Simulation summary

Ti3BiTe (space group P21/m) / a learned potential, on slabs that it relaxed and DFT didn't / area-weighted surface energy of the Wulff shape (MLIP-relaxed slabs, no DFT relaxation) 1.02 J m⁻² / relative area of the predominant {hkl} family on the equilibrium crystal shape (ECS), from MLIP-optimized slabs without DFT reoptimization 32 % / Wulff shape flatness (MLIP-relaxed slabs, no DFT relaxation) 1.314 / elongation of the Wulff polyhedron based on surface slabs relaxed by a machine-learned force field instead of DFT 1.15 / ECS sphericity from MLFF-relaxed slabs without DFT relaxation 0.91
Mo2CuAl5 (space group P4/mmm), (112) surface / r²SCAN / ΔE_H₂O* (r2SCAN) -0.77 eV / ΔE_NH₃* (r2SCAN) -1.18 eV / adsorption energy of H₂O relative to that of NH₃ at the r²SCAN level 0.416 eV
InVTi₂ (space group P4/mmm) / PBEsol / formation energy from the elements -0.14 eV/atom
Sc₃BiTe₂ (space group Immm) / HSE06 / calculated band gap 0.00 eV
InAsSe (space group P2₁/m) / r²SCAN+rVV10 / atomic volume 26.0 Å^3/atom
perovskite MnHoO₃ / r²SCAN+rVV10 / effective mass of electrons 1.52 m_0
Sc2Te5O13 (space group P-1) / HSE06+D3 / calculated minimum vertical gap between the valence and conduction bands 4.29 eV / bandgap calculated with spin–orbit coupling (SOC) 4.09 eV / crystallographic density Dx 5.67 g/cm3 / energy above the lowest-energy combination of other phases -4 meV/atom
Ta₂Zr₂C₃ (space group R3̄m) / r²SCAN / formation energy from the elements -0.87 eV/atom
SnNiSc (space group Pnma) / r²SCAN+rVV10 / atomic volume 17.8 Å^3/atom [lab value: volume 18.03 Å³/atom (diffraction)]
SnBe₂GeP₄ (space group I4̄) / r²SCAN / atomic volume 18.7 Å^3/atom
Pd₄Mn (space group Cmmm) / r²SCAN / bulk modulus 166 GPa
ZrY₂O₅ (space group Pnma) / G₀W₀@r²SCAN / calculated Eg^G₀W₀ 5.21 eV
Pd₂MgSi (space group Pnma) / r²SCAN / magnetic moment 0.00 μB per atom
HfCoGe (space group Pnma), (201) surface / r²SCAN / surface energy 2.16 J m⁻²
SnRb₄Cl₆ (space group R3̄c) / r²SCAN+rVV10 / rigidity modulus 10 GPa / E 25 GPa
BeZnO₂ (space group Pna2₁) / r²SCAN / magnetic moment 0.00 μB per atom